At the DFT (PBEsol) level, Nd2PtCu (Amm2) shows a cell volume per atom of 22.3 Å³/atom.

According to r2SCAN+SOC, ZrVC (No. 11) has a cell volume per atom of 14.3 Å³/atom.

According to rev-vdW-DF2, Ti2MoAlC2 (No. 186) has a cell volume per atom of 12.3 Å³/atom.

At the hybrid DFT (HSE06) level, Ca2N2S (C2/c) (+1.6% uniaxial strain along [010]) shows a cell volume per atom of 18.2 Å³/atom.

At the r2SCAN+D3(BJ)-ATM level, Ta2Ti3N5 (No. 187) shows a cell volume per atom of 10.1 Å³/atom.

At the AM05 level, Mg4S2SeTe (No. 99) shows a cell volume per atom of 21.0 Å³/atom.

At the PET-MAD-S 1.6 (machine-learned potential) level, Ge4TeSeS4 (P1) (remark: doubtful: it relaxed to a cell whose proportions differ from the given one's by over 8%) shows a cell volume per atom of 34.3 Å³/atom.

According to PET-MAD-S 1.6 (machine-learned potential), MgSiO3 (No. 12) has a cell volume per atom of 10.0 Å³/atom. In experiments on MgSiO3 (Pbca), the volume is 10.41 Å³/atom (diffraction).

According to PET-OMat-S+D3(BJ) (machine-learned potential), Ga4AlAs4N (No. 1) has a cell volume per atom of 19.8 Å³/atom.

According to DFT (r2SCAN), BeAg2SnTe4 (No. 121) has a cell volume per atom of 30.3 Å³/atom.

According to vdW-DF3-opt2, CaIn2O4 (No. 11) has a cell volume per atom of 14.2 Å³/atom.

At the r2SCAN+rVV10 level, Sc3AgAl2 (No. 123) shows a cell volume per atom of 19.4 Å³/atom.

According to HSE03, Al3BN2P2 (No. 8) has a cell volume per atom of 13.1 Å³/atom.

According to PET-OMat-S (machine-learned potential), LaPd2Al (No. 59) has a cell volume per atom of 21.3 Å³/atom.

At the EAM (force field) level, Ta2W (No. 139) shows a cell volume per atom of 17.2 Å³/atom.

According to HISS+SOC, AgGaSi5 (No. 123) has a cell volume per atom of 16.7 Å³/atom.

At the rigid-ion Morse (force field) level, reidite (ZrSiO4) (P = 15 GPa) shows a cell volume per atom of 9.5 Å³/atom. Measurements on ZrSiO4 (I41/a) at ambient pressure find a volume of 9.81 Å³/atom (diffraction).

At the r2SCAN+D3(BJ) level, K2LuInO4 (No. 10) shows a cell volume per atom of 14.7 Å³/atom.

At the DFT (PBEsol) level, Ti3ZnAl2 (No. 65) shows a cell volume per atom of 15.4 Å³/atom.

According to OFR2, ZrTaNb2N4 (No. 156) has a cell volume per atom of 10.8 Å³/atom.

At the SevenNet-l3i5 (machine-learned potential) level, Mg2SiO4 (Fd-3m) (+3% biaxial strain in the (110) plane) shows a cell volume per atom of 10.1 Å³/atom. In the lab, unstrained Mg2SiO4 (Fd-3m) shows a volume of 9.36 Å³/atom (diffraction).

According to PET-OMat-S+D3(BJ) (machine-learned potential), KNa2P (No. 225) has a cell volume per atom of 22.1 Å³/atom.

At the HSE06+D3 level, cyclohexaselenium (Se) (P = 4 GPa) shows a cell volume per atom of 23.3 Å³/atom. Experiment gives Se (R-3) at ambient pressure a volume of 27.51 Å³/atom (diffraction).

At the DFT (PBEsol) level, ZrAgGa2 (P4/mmm) (at 4.5 GPa) shows a cell volume per atom of 16.5 Å³/atom.

At the PET-MAD-S 1.6 (machine-learned potential) level, HgSiF6 (No. 148) shows a cell volume per atom of 12.5 Å³/atom.

According to PET-OMAD-S (machine-learned potential), Rb4HCl2Br (No. 10) (+0.5% [100] uniaxial strain) has a cell volume per atom of 34.9 Å³/atom.

According to TM, Al6PAs3Sb2 (P-4m2) has a cell volume per atom of 24.2 Å³/atom.

According to SCAN, CdAlAsSe (No. 160) (-3% (0001) biaxial strain) has a cell volume per atom of 24.3 Å³/atom.

According to DFT-LDA, Cu2CdSiSSe3 (Cm) has a cell volume per atom of 20.7 Å³/atom.

According to hybrid DFT (HSE06), CuRuCo4Ni4 (No. 10) (remark: doubtful: the cell isn't fully relaxed) has a cell volume per atom of 11.8 Å³/atom.

At the DFT (PBEsol) level, K2SiAs2 (No. 72) shows a cell volume per atom of 29.0 Å³/atom.

According to DFT (PBEsol), CsNaK4I6 (No. 12) has a cell volume per atom of 43.3 Å³/atom.